Computed values

According to GGA-PBE, orthorhombic CrVO4 (Cmcm) (-0.5% uniaxial strain along [001]) has a largest spin moment on one atom of 2.300 μB, an energy relative to the unstrained cell of 0.161 meV/atom and a uniaxial stress, positive in tension of -0.709 GPa. Experiment gives unstrained CrVO4 (Cmcm) an ordered moment of 2.1 μB (powder, for Cr, 4.2 K, low-resolution neutron diffraction).